vdW-DF2 gives PdCo2PtGe2 (space group Amm2) (at 4.5 GPa) a N(E) within ~0.4 eV of E$_F$ of 0.681 states/eV per atom and a maximum spin magnetic moment on a single atom of 1.075 Bohr magnetons. rVV10 gives TaIr$_3$Al$_2$ (space group #194) a N(E) within ~0.4 eV of E$_F$ of 0.417 states/eV per atom. DFT-LDA predicts that FeF3 (space group Pm-3m) (spins up-down-up-down) has a N(E) within ~0.4 eV of E$_F$ of 0.478 states/eV per atom, a maximum spin magnetic moment on a single atom of 3.557 Bohr magnetons and a total energy with respect to the ferromagnetically initialised state of -27.27 meV per Fe atom. Experimentally, FeF3 (Fd-3m) has an ordered moment of 3.32 μB (for Fe, by neutron scattering). hybrid DFT (HSE06) gives Sr$_2$YScAu$_4$Zn$_4$ (space group #12) a N(E) within ~0.4 eV of E$_F$ of 0.576 states/eV per atom. DFT-LDA predicts that Zr$_2$TiPtSe$_8$ (space group #10) has a N(E) within ~0.4 eV of E$_F$ of 0.266 states/eV per atom. DFT-LDA predicts that Zr$_4$Ti$_4$CuAg$_3$ (space group #8) has a N(E) within ~0.4 eV of E$_F$ of 0.898 states/eV per atom. DFT (r2SCAN) predicts that skutterudite LaOs$_4$As$_{12}$ (uniaxial strain ∥ [111]: -0.8%) has a N(E) within ~0.4 eV of E$_F$ of 0.575 states/eV per atom, a strain energy per atom of 0.763 meV/atom and a uniaxial tensile stress (negative in compression) of -1.674 GPa. hybrid DFT (HSE06) predicts that MnNi$_8$Pt$_2$Pd (space group #38) has a N(E) within ~0.4 eV of E$_F$ of 0.306 states/eV per atom, a spin polarization near the Fermi level of -34.66 % and a maximum spin magnetic moment on a single atom of 4.155 Bohr magnetons. MS-PBEl predicts that holmium polonide (space group #139) ((001)-plane biaxial strain: +3%) has a N(E) within ~0.4 eV of E$_F$ of 1.033 states/eV per atom and a maximum spin magnetic moment on a single atom of 3.365 Bohr magnetons. DFT (PBEsol) gives Pd$_9$CuSn$_2$ (space group #123) (uniaxial strain ∥ [110]: +1%) a N(E) within ~0.4 eV of E$_F$ of 0.797 states/eV per atom, a strain energy per atom of 0.509 meV/atom and a uniaxial tensile stress (negative in compression) of 1.157 GPa. DFT (r2SCAN) gives CrPd$_4$Au$_3$ (space group #139) (treated as non-magnetic) a N(E) within ~0.4 eV of E$_F$ of 1.119 states/eV per atom. DFT (PBEsol) predicts that ScPd4ZnGa2 (space group P4/mmm) (P4/mmm order with 100% unlike pairs) has a N(E) within ~0.4 eV of E$_F$ of 0.469 states/eV per atom. DFT (PBEsol) gives PtNi$_3$S$_6$ (space group #148) (R-3 ordering, 50% unlike pairs) a N(E) within ~0.4 eV of E$_F$ of 0.547 states/eV per atom and an energy per atom referenced to the R3 atomic arrangement of -0.484 meV/atom. DFT-LDA predicts that ZrTa$_5$B$_6$ (space group #12) ((001)-plane biaxial strain: +2%) has a N(E) within ~0.4 eV of E$_F$ of 0.217 states/eV per atom. DFT (r2SCAN) gives Ni$_7$CoIn$_4$ (space group #187) a N(E) within ~0.4 eV of E$_F$ of 0.791 states/eV per atom, a spin polarization near the Fermi level of -19.64 % and a maximum spin magnetic moment on a single atom of 1.574 Bohr magnetons. SCAN predicts that HfPd (space group Pmma) (on the lattice of TiPd) has a N(E) within ~0.4 eV of E$_F$ of 0.641 states/eV per atom. DFT-LDA predicts that PtRu$_5$Al$_6$ (space group #65) (in the unit cell of PtNi$_5$Al$_6$) has a N(E) within ~0.4 eV of E$_F$ of 0.511 states/eV per atom. DFT (PBEsol) predicts that Mn3Sn2Se2 (space group R-3m) (spins ferromagnetic) has a N(E) within ~0.4 eV of E$_F$ of 0.552 states/eV per atom, a spin polarization near the Fermi level of -20.31 % and a maximum spin magnetic moment on a single atom of 1.846 Bohr magnetons. MS-PBEl predicts that Ir6LiAl5 (space group Cmmm) (+1.5% uniaxial strain along [001], other dimensions held) has a N(E) within ~0.4 eV of E$_F$ of 0.208 states/eV per atom. BLYP gives ZrTeSe (space group #1) (P1 ordering, 54% unlike pairs) a N(E) within ~0.4 eV of E$_F$ of 0.341 states/eV per atom. DFT (PBEsol) predicts that Ti$_6$Al$_3$C$_2$N (space group #182) ((0001)-plane biaxial strain: +0.75%) has a N(E) within ~0.4 eV of E$_F$ of 0.391 states/eV per atom, a strain energy per atom of 1.351 meV/atom and an average in-plane stress (tensile positive) of 2.513 GPa. hybrid DFT (HSE06) gives Ti$_2$MnPt$_2$CoAl$_2$ (space group #5) (remark: not the ground state) a N(E) within ~0.4 eV of E$_F$ of 0.073 states/eV per atom, a spin polarization near the Fermi level of 67.76 % and a maximum spin magnetic moment on a single atom of 1.836 Bohr magnetons. DFT-LDA predicts that NbMo$_3$S$_7$Se (space group #156) has a N(E) within ~0.4 eV of E$_F$ of 0.207 states/eV per atom. hybrid DFT (HSE06) gives MgAgZn$_2$S$_4$ (space group #40) a N(E) within ~0.4 eV of E$_F$ of 0.316 states/eV per atom.